Simulation summary

Calculations on ZnCdSn<sub>2</sub>O<sub>4</sub> (space group Pm) with DFT (PBE) yield a harmonic average of the effective mass of holes over crystal directions of 1.729 m_0.
Calculations on L11 NiCu (space group R-3m) (-3.6% biaxial strain in the (0001) plane, other dimensions held) with EAM (force field) yield an E<sub>strain</sub> of 40.94 meV atom⁻¹ and a half-trace of the in-plane stress tensor (compression negative) of -17.79 GPa.
As measured, MgGeO3 (Pbca) has an optical gap of 5.68 eV (polycrystal, 295 K, diffuse reflectance). With DFT (PBE), we obtain for MgGeO<sub>3</sub> (space group R3m) a calculated bandgap of 0.00 eV.
With GFN1-xTB (tight binding), we obtain for a 2D sheet of Mo<sub>2</sub>WS<sub>6</sub> (biaxial in-plane strain ε = +2.4%) a calculated smallest valence-to-conduction band gap at the same k-point of 0.996 eV.
Calculations on Li12Sc4SO11 (space group Amm2) (on the lattice of Li12Mn4SO11) with DFT (PBEsol) (remark: doubtful: the gap is so narrow that the bands may be crossed or inverted) yield a calculated bandgap of 0.09 eV.
Experimentally, CsCl (CsCl structure, Pm-3m) has a bulk modulus of 17.12 GPa (Murnaghan fit to 45 kbar, piston displacement compression). Calculations on rock-salt CsCl (space group Fm-3m) with DFT (PBEsol) yield a bulk elastic modulus of 15 GPa.
With DFT (r2SCAN), we obtain for GeSi<sub>3</sub> (space group P2/m) ((100)-plane biaxial strain: -2.4%) an E<sub>strain</sub> of 17.35 meV atom⁻¹ and a half-trace of the in-plane stress tensor (compression negative) of -5.774 GPa.
With DFT (PBE), we obtain for zinc blende CdTe (space group F-43m) (+0.5% [001] uniaxial strain) an E<sub>strain</sub> of 0.061 meV atom⁻¹ and a σ<sub>uniaxial</sub> (tensile > 0) of 0.105 GPa.
Calculations on SnGe<sub>4</sub>SeTe<sub>4</sub> (space group Cm) (ε<sub>biax</sub> = -3% in the (100) plane, all other strains zero) with rVV10 yield a half-trace of the in-plane stress tensor (compression negative) of -2.788 GPa.
With mBJ, we obtain for Bi<sub>2</sub>LiKO<sub>6</sub> (space group R32) a calculated smallest valence-to-conduction band gap at the same k-point of 0.601 eV.
With vdW-DF-cx, we obtain for ZrHfN (space group Cmmm) (-1% [010] uniaxial strain) a DOS within ~0.2 eV of E<sub>F</sub> of 0.466 states/eV per atom, an E<sub>strain</sub> of 1.543 meV atom⁻¹ and a σ<sub>uniaxial</sub> (tensile > 0) of -3.184 GPa.
Calculations on BTiN2Cl (space group I-4m2) (on the lattice of BZrN2Cl) with GW (G₀W₀@PBE) yield a calculated smallest valence-to-conduction band gap at the same k-point of 2.105 eV.
With DFT (r2SCAN), we obtain for CuLaSrO<sub>4</sub> (space group I4mm) ((001)-plane biaxial strain: -1.5%) a unit-cell edge length a of 3.786 Å, a unit-cell parameter c of 12.66 Å, a theoretical density of 6.481 g cm⁻³, a mean distance to the closest neighbouring atom of 2.114 Å, a shortest La–neighbor distance in the first coordination shell of 2.367 Å and a maximum distance from La to its first-shell neighbors of 2.694 Å.
With r²SCAN+D3(BJ), we obtain for AlB<sub>2</sub>P<sub>3</sub> (space group P-3m1) a calculated bandgap of 0.00 eV.
With DFT (r2SCAN), we obtain for Cu<sub>3</sub>Ba<sub>2</sub>LuO<sub>6</sub> (space group P4/mmm) ((001)-plane biaxial strain: -1.6%) (remark: doubtful) an E<sub>strain</sub> of 7.344 meV atom⁻¹.
Calculations on Bi2Te3 (space group R-3m) (+0.75% biaxial strain in the (0001) plane) with PET-OMat-S+D3(BJ) (machine-learned potential) yield an E<sub>strain</sub> of 0.629 meV atom⁻¹ and a half-trace of the in-plane stress tensor (compression negative) of 0.387 GPa.